Calculations on a neutral O interstitial defect (Oᵢ) in bcc Ta (32-atom supercell, referenced to the pure elements) with GGA-PBE yield a defect formation energy of -3.47 eV.
With HSE, we obtain for a sheet of BN [P-6m2] (1 layer) a calculated minimum direct band gap of 6.099 eV. Experiment gives BN (hexagonal (layered), P63/mmc) a smallest direct gap of 6.42 eV (film, 300 K, photocurrent excitation spectroscopy).
With GGA-PBEsol, we obtain for a Pt-on-Ag substitution (Pt_Ag) (site 2 of 4) in AgAlTe₂ [No. 6] (1/8 substitution) a DOS near EF (about ±0.4 eV) of 0.450 states/eV per atom.
Calculations on Co₃NiAl₄ [No. 229] with MEAM (force field) yield a ΘD (elastic) of 474.2 K.
With LDA, we obtain for a F-on-O substitution (F_O) (next to 3 Mg and 1 Ti) in Mg₂TiO₄ [No. 91] (1/16 substitution) a total magnetization of the cell of 0.999 μB and a largest local magnetic moment (spin contribution) of 0.369 μB.
Calculations on a neutral vacant Ga site (Va_Ga) in corundum-type Ga₂O₃ (40-atom supercell) with PBE+D3 yield a total magnetization of the cell of 2.999 μB and a largest local magnetic moment (spin contribution) of 0.380 μB.
Calculations on Ru substituting for Co in CoNi3Al4 [R-3m] (1 in 4) with RPBE yield a DOS near EF (about ±0.4 eV) of 0.508 states/eV per atom.
With GGA-PBE, we obtain for a freestanding sheet of ordered Hf₀.₅Zr₀.₅STe (remark: doubtful) a work function φ of 4.62 eV.
Calculations on the (100) surface of CuNiAl [I4mm] (4.4 Å film) with GGA-PBE yield a ⟨dNN⟩ of 2.469 Å, a slab thickness between the outermost nuclei of 2.951 Å and a shortest interatomic distance d_min of 2.426 Å.
Calculations on a freestanding sheet of Sn₃S₂Se₄ [No. 146] (2L) with r2SCAN+D3(BJ) yield an energy of cleavage of 0.30 J/m^2.
With GGA-PBEsol, we obtain for α-quartz SiO₂ a unit-cell parameter a of 4.958 Å and a lattice constant c of 5.453 Å. In experiments on SiO2 (P3121), a = 4.91, c = 5.4 Å (α-quartz).
Calculations on a neutral vacant N site (Va_N) in w-AlN (N-rich case, periodic cell with 36 atoms) with r²SCAN yield a defect formation energy of 6.79 eV.
Calculations on As substituting for C in In4CN3 [Pm-3m] (1 in 4) with PBE+D3 (remark: doubtful: it includes the strain energy of another functional's geometry) yield an energy of substitution of -1.11 eV.
Calculations on the (001) surface of Ti2GeSi3 [P2/c] (4.3 Å film) with GGA-PBEsol yield a ⟨dNN⟩ of 2.493 Å, a slab thickness between the outermost nuclei of 2.424 Å and a shortest interatomic distance d_min of 2.429 Å.
With PET-OMat-S (machine-learned potential), we obtain for HfZr2W3N6 [P-6] a ΘD (elastic) of 513.6 K.
With GGA-PBE, we obtain for Si₆C₅Ge [No. 8] a unit-cell parameter a of 10.85 Å, a cell parameter along the b axis of 3.196 Å and a lattice constant c of 9.531 Å.